Al3 Ni4 Ti1 (space group I4/mmm)
functional: MACE-MPA-0 (machine-learned potential)
volume: 12 Å³/atom

Br6 Sn1 Ti1 (space group Fm-3m)
functional: DFT-PBEsol
formation energy: -1.1 eV/atom

Se (space group Cmme)
functional: HSE06+D3
volume: 31 Å³/atom
measured: Se (P21/c): volume = 29.25 Å³/atom (150 K, diffraction)

Al1 Bi2 O6 Ti1 (space group R3)
functional: BEEF-vdW
formation energy: -2.1 eV/atom

Al1 Ga1 Li2 Se4 (space group I-4)
functional: PET-OMAD-S (machine-learned potential)
elastic constant C44: 25.17 GPa
Poisson's ratio (Hill average): 0.306
longitudinal speed of sound in a polycrystal: 3.949 km/s
transverse speed of sound in a polycrystal: 2.089 km/s
elastic Debye temperature: 244.7 K

SbTlF6 (space group R-3)
functional: DFT-PBEsol
remark: doubtful: two programs disagree under PBEsol
volume: 20 Å³/atom

Cd3 Mg1 S1 Te3 (space group P3m1)
functional: hybrid DFT (HSE06)
calculated band gap: 1.6 eV

ordered Hf1.5Zr1.5N (space group R32), P = 3 GPa
functional: PET-MAD-S 1.6 (machine-learned potential)
volume: 17 Å³/atom

Ca1 Fe1 N2 Sr1 (space group C2/m)
functional: hybrid DFT (HSE06)
calculated band gap: 2.1 eV

Zn5Te2SSe2 (space group P1), P1 order with 61% unlike pairs
functional: PET-OMAD-S (machine-learned potential)
volume: 24 Å³/atom

Ga3PAs2 (space group Immm), on the lattice of In3PAs2
functional: DFT (r2SCAN)
calculated band gap: 0.0 eV

MoCo7 (space group P-6m2)
functional: EAM (force field)
elastic constant C11: 168.3 GPa
elastic constant C12: 219.8 GPa
elastic constant C13: 106.8 GPa
elastic constant C33: 324.8 GPa
elastic constant C44: 49.77 GPa

Ge2 Nb1 Si2 W1 (space group C2/m), +1.6% biaxial (001) strain at constant perpendicular cell length
functional: DFT (r2SCAN)
density of states within about 0.2 eV of the Fermi level: 0.244 states/eV per atom
energy relative to the unstrained cell: 10.29 meV/atom
mean in-plane stress, positive in tension: 6.936 GPa

Hf1 Sb1 Sc1 (space group P4/nmm)
functional: WC
formation energy: -0.7 eV/atom

BaZnSb2 (space group P4/nmm), +1.6% biaxial strain in the (001) plane
functional: DFT (r2SCAN)
remark: doubtful
density of states within about 0.2 eV of the Fermi level: 0.125 states/eV per atom

Ru2 S6 Sr1 (space group P-31m)
functional: PET-OMAD-S (machine-learned potential)
bulk modulus: 94 GPa

Al1 Mg2 Na1 Se4 (space group I-42m)
functional: DFT-PBEsol
electron effective mass: 0.20 m_e

Cr4 Cu3 Lu1 O12 (space group Im-3)
functional: hybrid DFT (HSE06)
remark: doubtful
magnetic moment: 0.3 μB/atom

Sc3Ni2Cu (space group P-3m1)
functional: DFT (r2SCAN)
lattice constant a: 4.490 Å
lattice constant c: 11.01 Å
density: 5.456 g/cm³
mean distance to the nearest neighbour: 2.720 Å
shortest distance from Cu to its first shell of neighbours: 2.745 Å
longest distance from Cu to its first shell of neighbours: 2.791 Å

Ba1 Cu1 Zn3 (space group Pm-3m), lattice fixed to that of BaPtZn3
functional: hybrid DFT (HSE06)
Poisson's ratio (Hill average): 0.252
longitudinal speed of sound in a polycrystal: 3.328 km/s
transverse speed of sound in a polycrystal: 1.915 km/s
elastic Debye temperature: 220.1 K

Al5 Nb1 Ti2 (space group I4/mmm)
functional: PET-OMAD-S (machine-learned potential)
shear modulus (Hill average): 74.73 GPa
Young's modulus (Hill average): 183.7 GPa
elastic constant C11: 183.2 GPa
elastic constant C12: 74.31 GPa
elastic constant C13: 78.53 GPa
elastic constant C33: 188.5 GPa

Mn3 Pd4 (space group C2/m)
functional: BEEF-vdW
remark: not the ground state
density of states within about 0.2 eV of the Fermi level: 0.499 states/eV per atom
spin polarisation near the Fermi level: -43.53 %
largest spin moment on one atom: 3.976 μB

Ge2 S1 Se5 Sn1 (space group Cm), (001)-plane biaxial strain: +0.8%
functional: rev-vdW-DF2
energy relative to the unstrained cell: 1.176 meV/atom
mean in-plane stress, positive in tension: 1.010 GPa

LiMgAsO4 (space group I-4)
functional: hybrid DFT (HSE06)
formation energy: -2.1 eV/atom

In1 O6 Sc3 (space group Cm)
functional: TPSS
formation energy: -3.0 eV/atom

C4H9NO4Se (space group Pc), (001)-plane biaxial strain: -0.8%
functional: DD-r2SCANH
calculated smallest direct gap: 7.321 eV

C6H8N2 (space group P21/c), at 4.5 GPa
functional: HSE06+D3(BJ)
calculated smallest direct gap: 3.879 eV

Te1 Zn1 (space group P63mc)
functional: DFT (r2SCAN)
lattice constant a: 4.315 Å
lattice constant c: 14.16 Å
density: 5.612 g/cm³
mean distance to the nearest neighbour: 2.644 Å
shortest distance from Te to its first shell of neighbours: 2.642 Å
longest distance from Te to its first shell of neighbours: 2.654 Å
measured: Te1 Zn1 (F-43m): density = 5.6 g/cm³

Hf1 O2 Se2 Zr1 (space group Pmm2)
functional: rSCAN
hole mass (harmonic mean over directions): 0.429 m_e

Ge1 Mg1 O3 (space group P21/m)
functional: DFT (r2SCAN)
remark: doubtful: it includes the strain energy of another functional's geometry
formation energy: -2.3 eV/atom
measured: Ge1 Mg1 O3 (phase not stated): formation enthalpy = -1208.3 kJ/mol (298 K)

AgLi8 (space group I4/mmm)
functional: BEEF-vdW
formation energy: -0.1 eV/atom

Hf1 Ta4 W5 (space group P4/mmm)
functional: mBEEF
formation energy: 0.0 eV/atom